Compound & Symmetry & Case & Functional & Remark & Result & observed \\
\hline
BS2 & P21/c & Zn substituting for B (site 2 of 2), 1 in 8 & r²SCAN+D3(BJ) & - & ΔE$_{sub}$ 1.21 eV & - \\
Au3Sb2 & Pbam & (010) surface, 4.2 Å film & HISS+SOC & - & computed energy band gap 0.00 eV & - \\
ScTiCo2 & Fm-3m & (110) surface, 6.4 Å film & DFT (LDA) & doubtful & density of states N(E) averaged over approximately E$_{F}$ ± 0.2 eV 0.819 states/eV per atom & - \\
S$_{3}$Sr$_{2}$Y & P$\bar{3}$m1 & V$_{\mathrm{Y}}$[0] center, 24-atom supercell, elemental reference states & DFT-HSE06 & doubtful: it includes the strain energy of another functional's geometry & energy of formation 1.61 eV & - \\
Ti5Sn & Cmmm & - & DFT-HSE06 & - & density of states N(E) averaged over approximately E$_{F}$ ± 0.2 eV 0.664 states/eV per atom & - \\
Al$_{2}$GaIn$_{3}$Sb$_{6}$ & P2 & Tl$_{\mathrm{In}}$ center (site 1 of 2), on 1 of 6 sublattice sites & DSH & - & computed widest gap in the density of states around E$_{F}$ 0.773 eV; computed E$_{gap}$ (HOMO-LUMO) 0.773 eV & - \\
VCrPd6 & P4/mmm & neutral Cr vacancy, 32-atom cell & DFT-r2SCAN & - & density of states N(E) averaged over approximately E$_{F}$ ± 0.4 eV 0.972 states/eV per atom; spin polarization P close to the Fermi level 38.06 %; net spin magnetization integrated over the cell 11.16 μ_B; maximum atom-resolved spin moment 3.463 μ_B & - \\
Ir$_{2}$V & I4$_{1}$/amd & (001) facet, thickness t = 5.8 Å & DFT-r2SCAN & - & mean nearest-neighbour (NN) spacing 2.659 angstrom; z$_{max}$ − z$_{min}$ of the slab's atomic positions 3.767 angstrom; minimum atomic pair distance r$_{min}$ 2.654 angstrom & - \\
B2 CaHg & - & (110) facet, thickness t = 10.5 Å & DFT-PBEsol & - & workfunction 3.27 eV & - \\
MnSb$_{2}$ (manganese diantimonide) & Pa$\bar{3}$ & (001) facet, thickness t = 12.9 Å & PBEsol+DMFT & - & max. long-lived d moment (PM state) 2.836 μ_B; maximum short-time (τ = 0) d-shell moment 3.138 μ_B & - \\
Sr3As2 & P-3m1 & (0001) surface, 13.5 Å film & WC & - & E$_{vac}$ − E$_{VBM}$ 2.35 eV & - \\
GaI$_{4}$Na$_{3}$ & I4/mmm & Si$_{\mathrm{Ga}}$ center, on 1 of 4 sublattice sites & DFT-HSE06 & - & computed E$_{gap}$ (HOMO-LUMO) 0.000 eV & - \\
AgGaTe$_{2}$ (silver gallium ditelluride) & P2$_{1}$/c & (010) facet, thickness t = 8.2 Å & HISS+SOC & - & computed E$_{g}$^dir 2.206 eV & bulk AgGaTe2 (I-42d): band gap 1.15 eV \\
CrNbCN & P4/mmm & - & DFT-r2SCAN & - & density of states N(E) averaged over approximately E$_{F}$ ± 0.4 eV 0.326 states/eV per atom; maximum atom-resolved spin moment 2.796 μ_B & - \\
BaIn$_{2}$O$_{4}$ & Fd$\bar{3}$m & - & DFT-r2SCAN & - & a 9.667 angstrom & - \\
beta-CoGa & - & - & PBEsol+DMFT & - & max. long-lived d moment (PM state) 0.205 μ_B; maximum short-time (τ = 0) d-shell moment 1.371 μ_B & - \\
Au$_{2}$Ba$_{2}$OSr$_{2}$ & I4/mmm & - & DFT-HSE06 & doubtful: it includes the strain energy of another functional's geometry & formation energy referenced to the I4/mmm phases of Ba$_{4}$Au$_{2}$O and Sr$_{4}$Au$_{2}$O 60.91 meV atom⁻¹ & - \\
I$_{5}$In$_{4}$Rb & I4/m & (110) facet, thickness t = 7.7 Å & DFT-HSE06 & - & computed energy band gap 3.10 eV & - \\
AlCu$_{2}$Ta & P4mm & - & DFT-PBEsol & - & density of states N(E) averaged over approximately E$_{F}$ ± 0.4 eV 0.380 states/eV per atom & - \\
InGa4AsSb4 & Cm & - & HISS & - & computed E$_{gap}$ (HOMO-LUMO) 0.851 eV & - \\
Fe$_{2}$Mg & P6$_{3}$/mmc & (10$\bar{1}$0) facet, thickness t = 4.1 Å & DFT-r2SCAN & - & workfunction 3.87 eV & - \\
Ca3STe2 & P63/mmc & (10-10) surface, 3.7 Å film & DFT-PBEsol & - & E$_{surf}$ 0.70 J m⁻² & - \\
Ca$_{2}$MnO$_{6}$Sb & C2/m & H$_{\mathrm{i}}$[0] center, supercell of 40 atoms & AM05 & not the ground state & net spin magnetization integrated over the cell 17 μ_B; maximum atom-resolved spin moment 3.750 μ_B & - \\
MgRuSi$_{4}$ & Fmmm & V$_{\mathrm{Mg}}$[0] center, 24-atom supercell, elemental reference states & WC & doubtful: it includes the strain energy of another functional's geometry & energy of formation 1.24 eV & - \\